Simulation summary

r²SCAN gives Cu2RuO3 (R-3m) a volume of 10.8 Å³/atom.
r²SCAN predicts that rocksalt zinc oxide (Fm-3m) has a bulk modulus of 193 GPa. When it is measured, the bulk modulus is 194 GPa (powder, 300 K, high-pressure X-ray diffraction).
r²SCAN predicts that VCrCo2Si2 (P-62m) has a density of 6.37 g/cm³, an energy above competing phases of 51 meV/atom, a cohesive energy of 4.90 eV/atom and a states at Fermi level of 0.47 per eV per atom.
r2SCAN+rVV10 gives Y2PtP2S (P1) a density of 6.62 g/cm³, an energy above competing phases of 107 meV/atom, a cohesive energy of 5.79 eV/atom and a states at Fermi level of 0.18 per eV per atom.
r²SCAN predicts that Ti3VMn2C (F-43m) has a largest atomic moment of 3.18 μB, a magnetisation of 0.33 T, a size of the spin polarisation at Fermi level of 48 % and a lead of parallel spins over the best other order of -47 meV per magnetic atom.
r2SCAN+rVV10 predicts that LaVP2 (F-43m) has a formation energy of -1.14 eV/atom.
HSE gives K5Ag6TbCu2F32 (P2) a density of 3.74 g/cm³ and an energy above competing phases of 22 meV/atom.
r2SCAN+rVV10 gives AlNbMoO7 (P21/c) a magnetic moment of 0.00 μB/atom.
r²SCAN gives Nb4V3Mn11(20-21) (P-3m1) a surface energy of 2.17 J/m2.
PBEsol against the same mixture relaxed again gives Mg2VO4 (Cm) (compare: mixture) an energy in PBEsol above the mixture of its competing phases of 109 meV per atom.
r²SCAN predicts that FeBeSi (P4/nmm) has a density of 4.52 g/cm³, an energy above competing phases of 211 meV/atom, a cohesive energy of 4.44 eV/atom and a states at Fermi level of 0.26 per eV per atom. In the lab, FeBeSi (Γ) shows a density of 5.13 g/cm³.
r2SCAN+rVV10 predicts that CuHgPCl (I41/amd) has a formation energy of -0.28 eV/atom.
HSE predicts that NiSc2O5 (C2/m) has a magnetic moment of 0.00 μB/atom.
r2SCAN+rVV10 predicts that Mg4Fe9Cu2Cd3Al10 (Pmmm) has a magnetic moment of 0.00 μB/atom.
r²SCAN predicts that Hf12Re3Ir49 (I4/mmm) has a bulk modulus of 319 GPa.
r2SCAN+U+rVV10 gives FeWO4Cl (P4/nmm) a largest atomic moment of 3.94 μB, a magnetisation of 0.00 T and a lead of parallel spins over the best other order of -32 meV per magnetic atom.
r2SCAN+U predicts that CoSc2ZrO6 (Ibca) has a formation energy of -3.35 eV/atom.
r2SCAN+rVV10 predicts that As4Te4(10-1) (P21/c) has a surface energy of 0.21 J/m2.
r²SCAN predicts that Sr4CuO5 (I-4) has a density of 5.21 g/cm³, an energy above competing phases of 54 meV/atom and a cohesive energy of 5.05 eV/atom.
r2SCAN+U gives V3O4 (I41md) a lead of parallel spins over the best other order of -68.4 meV per magnetic atom.
diffusion Monte Carlo on cohesion (with LDA's fixed nodes) predicts that PON (I212121) has a cohesive energy by diffusion Monte Carlo of 4.95 eV per atom.
r²SCAN gives LuCo4Ge2 (P42/mnm) a density of 9.59 g/cm³, an energy above competing phases of 63 meV/atom, a cohesive energy of 4.72 eV/atom and a states at Fermi level of 0.61 per eV per atom.
r²SCAN predicts that Mg3NbO5 (P1) has a density of 4.37 g/cm³, an energy above competing phases of 53 meV/atom and a cohesive energy of 5.75 eV/atom.
r²SCAN predicts that Ru3Pt3Ga (P63/m) has a density of 15.79 g/cm³, an energy above competing phases of 129 meV/atom, a cohesive energy of 5.68 eV/atom and a states at Fermi level of 0.91 per eV per atom.
r2SCANh predicts that GeTc2O6 (P42/mnm) has a formation energy of -1.76 eV/atom.
r²SCAN predicts that LuIrO4 (P21/c) has a magnetic moment of 0.00 μB/atom.
r²SCAN gives Sr2GeO3 (P1) a density of 4.71 g/cm³, an energy above competing phases of 136 meV/atom and a cohesive energy of 5.12 eV/atom.
r²SCAN gives Fe6GaGe (Fm-3m) a volume of 12.1 Å³/atom.
r2SCAN+rVV10 predicts that In2MoO6 (Pbcn) has a bulk modulus of 176 GPa.
r²SCAN predicts that TaFeAl2 (P4/nmm) (spin polarisation off) has a volume of 14.8 Å³/atom.
r²SCAN gives K36CrAg17Sb18 (P-1) a formation energy of -0.49 eV/atom.
r2SCAN+U predicts that Cr2VO5 (Cc) has a density of 4.87 g/cm³ and an energy above competing phases of 23 meV/atom.